First-principles data

Crystal	Space group	System	Method	Result	experiment
iron(III) bromide	R-3	biaxially strained by +2.4% in the (0001) plane	HSE03	calculated Eg^dir 1.924 eV; highest spin magnetic moment among all atomic sites 4.027 μB	unstrained FeBr3 (R-3): ordered moment 4.9 μB (single crystal, for Fe, 4.8 K, single-crystal neutron diffraction)
PbSiC2	P3m1	-	HSE06@PBE	calculated Eg^dir 1.111 eV	-
matlockite-type BaFI	-	uniaxial [100] strain of +1.6%	HSE06@PBE	calculated Eg^dir 4.813 eV	-
hafnium germanate	Cmmm	+5.4% [001]/[100] shear strain	PW91	calculated Eg^dir 1.595 eV	-
GaSe	-	sheet, on the lattice of GaTe	PBE	calculated Eg^dir 1.008 eV	-
HfZrO4	P-4m2	-	BLYP	calculated Eg^dir 4.308 eV	-
SnSb2Te4	-	sheet, +1.2% biaxial strain in its plane	HSE06	calculated Eg^dir 1.028 eV	-
Cs2Ca2Cl3Br3	Pmm2	-	MS2	calculated Eg^dir 5.442 eV	-
ordered Ge0.125Si0.875	R3m	lattice parameters set to SnSi7 values	GFN1-xTB (tight binding)	calculated Eg^dir 1.090 eV	-
ZrSn3Se8	P-3m1	-	rVV10	calculated Eg^dir 0.673 eV	-
ordered Zr0.5Ti0.5O2	P-4m2	-	PBE	calculated Eg^dir 2.404 eV	Zr0.5Ti0.5O2 (alloy, Pbcn): band gap 3.65 eV (diffuse reflectance at room temperature)
paraelectric LiNbO3	R-3c	-	LDA	calculated Eg^dir 2.551 eV	LiNbO3 (R3c): smallest direct gap 4.3 eV (single crystal, 298 K, direct transition)
SnSi5N8	Pm	-	PBEsol	calculated Eg^dir 3.118 eV	-
diamond cubic Si	Fd-3m	-	HSE06@PBE	calculated Eg^dir 3.289 eV	smallest direct gap 3.5 eV (single crystal, approximate)
arsenic triselenide	-	2D sheet, in-plane uniaxial ε = +1.2%, ⊥ shortest lattice translation	PBE0@PBE	calculated Eg^dir 1.952 eV	-
In2GaAlO6	Cm	biaxially strained by -1.2% in the (100) plane	mBJ	calculated Eg^dir 3.842 eV	-
PbSrSn2O6	Fm-3m	-	HSE06@PBE	calculated Eg^dir 2.755 eV	-
Ag2S	Cmcm	-	PBEsol	calculated Eg^dir 0.973 eV	Ag2S (monoclinic phase I (distorted anti-PbCl2 type), P21/c): band gap 0.9 eV (synchrotron IR transmission)
In3GaTe2S2	P3m1	-	r2SCAN	calculated Eg^dir 0.884 eV	-
Li2PdBr4	P4/mmm	-	PBE	calculated Eg^dir 0.654 eV	-
thorium dioxide	Fm-3m	+1.8% [001]/[110] shear strain	LAK	calculated Eg^dir 5.024 eV	unstrained ThO2 (fluorite, Fm-3m): band gap 6.0 eV
BaSrZr2O6	Cmmm	-	HSE06@PBE	calculated Eg^dir 5.285 eV	-
B1 zinc oxide	-	biaxially strained by +3% in the (001) plane	GW (G0W0 from PBE)	calculated Eg^dir 2.628 eV	unstrained ZnO (P63mc): band gap 3.44 eV (0 K, direct)
Sc3GaN4	R-3m	-	PBE	calculated Eg^dir 1.562 eV	-